Calculated properties

compound  space group  method  remark  result  experiment
rhombohedral MgHfO3 (magnesium hafnium oxide)  R32  MACE-MPA-0+D3(BJ) (machine-learned potential)  -  shear modulus (Hill average) 77.85 GPa; Young's modulus (Hill average) 200.5 GPa; elastic constant C11 269.3 GPa; elastic constant C12 115.5 GPa; elastic constant C13 98.63 GPa; elastic constant C33 254.8 GPa  -
WZ InP  -  optB88-vdW  -  shear modulus (Hill average) 29.90 GPa; Young's modulus (Hill average) 76.95 GPa; energy relative to the zinc blende structure 8.18 meV/atom; Poisson's ratio (Hill average) 0.287; Vickers hardness (empirical estimate) 4.515 GPa  InP (F-43m): shear modulus = 34 GPa, Young's modulus = 86 GPa, Knoop hardness = 5.4 GPa; InP (zincblende, F-43m): Poisson's ratio = 0.369 (single crystal, 300 K, stress and transverse strain within {111} plane, from measured elastic constants, ultrasonic wave velocities)
orthorhombic Hf4CN2  Cmme  PET-OMAD-S (machine-learned potential)  -  shear modulus (Hill average) 124.4 GPa; Young's modulus (Hill average) 311.9 GPa; Poisson's ratio (Hill average) 0.254; longitudinal speed of sound in a polycrystal 5.295 km/s; transverse speed of sound in a polycrystal 3.040 km/s; elastic Debye temperature 424.4 K  -
D022 TiAl3  -  EAM (force field)  doubtful: it relaxed to a cell whose proportions differ from the given one's by over 8%  shear modulus (Hill average) 49.75 GPa; Young's modulus (Hill average) 130.3 GPa; elastic constant C11 169.5 GPa; elastic constant C12 98.76 GPa; elastic constant C13 89.23 GPa; elastic constant C33 139.9 GPa  shear modulus = 93 GPa (tI8, polycrystal, average of single-crystal constants), Young's modulus = 220 GPa (nanoindentation), C11 = 217.7 GPa (tetragonal, single crystal), C12 = 57.7 GPa (tetragonal, single crystal), C13 = 45.5 GPa (tetragonal, single crystal), C33 = 217.5 GPa (tetragonal, single crystal)
triclinic LiBH8O7  P-1  MACE-MPA-0+D3(BJ) (machine-learned potential)  -  shear modulus (Hill average) 15.19 GPa; Young's modulus (Hill average) 39.65 GPa; Poisson's ratio (Hill average) 0.305  -
Sr2ZrRuO6  P4/mmm  MACE-MPA-0 (machine-learned potential)  -  shear modulus (Hill average) 74.10 GPa; Young's modulus (Hill average) 191.9 GPa; elastic constant C11 279.4 GPa; elastic constant C12 92.02 GPa; elastic constant C13 90.89 GPa; elastic constant C33 299.2 GPa  -
trigonal MgZnO2 (magnesium zinc oxide)  P3m1  DFT-PBE  -  shear modulus (Hill average) 44.42 GPa; Young's modulus (Hill average) 118.9 GPa; energy relative to the Cmmm (form 1) structure -23.03 meV/atom  -
tetragonal In2AlP2Sb  I-4m2  PW91  -  shear modulus (Hill average) 28.64 GPa; Young's modulus (Hill average) 73.51 GPa; elastic constant C11 104.5 GPa; elastic constant C12 24.69 GPa; elastic constant C13 42.96 GPa  -
wurtzite InN  -  GFN1-xTB (tight binding)  -  shear modulus (Hill average) 28.56 GPa; Young's modulus (Hill average) 76.23 GPa; elastic constant C11 118.7 GPa; elastic constant C12 56.94 GPa; elastic constant C13 52.31 GPa; elastic constant C33 130.8 GPa  C12 = 104 GPa (wurtzite, 300 K); InN (P63mc): C11 = 225 GPa (film, grazing-incidence inelastic x-ray scattering), C13 = 108 GPa (film, grazing-incidence inelastic x-ray scattering), C33 = 265 GPa (film, grazing-incidence inelastic x-ray scattering)
Sr2MgBiO6  Fm-3m  MACE-MPA-0 (machine-learned potential)  -  shear modulus (Hill average) 50.66 GPa; Young's modulus (Hill average) 129.8 GPa; elastic constant C11 176.9 GPa; elastic constant C12 60.03 GPa; elastic constant C44 46.06 GPa  -
monoclinic MnFeB8 (manganese iron boride)  P2/m  PET-OMat-S (machine-learned potential)  -  shear modulus (Hill average) 186.1 GPa; Young's modulus (Hill average) 449.5 GPa  -
rhombohedral Zn2SeTe  R3m  PET-MAD-S 1.6+D3(BJ) (machine-learned potential)  -  shear modulus (Hill average) 26.46 GPa; Young's modulus (Hill average) 68.48 GPa; elastic constant C11 95.31 GPa; elastic constant C12 36.47 GPa; elastic constant C13 32.73 GPa; elastic constant C33 104.5 GPa  -